| Compound | Space group | Case | Method | Result | lab value |
|---|---|---|---|---|---|
| tungsten tetraboride (WB$_{4}$) | P6$_{3}$/mmc | - | vdW-DF2 | elastic constant C33 891 GPa; elastic constant C44 104 GPa; elastic constant C66 202 GPa | - |
| half-Heusler SnIrMn | - | - | SCAN | volume 18.9 Å³ per atom | volume = 19.69 Å³/atom (diffraction) |
| BeTe | F-43m | - | r2SCANh | bulk modulus 60 GPa | bulk modulus = 66.8 GPa |
| pyrite iron disulfide | Pa$\bar{3}$ | single point on the r2SCAN geometry | r2SCAN with independent particles and HSE06's gap | electronic permittivity 11.8 | electronic permittivity = 21.32 (infrared reflectivity oscillator fit) |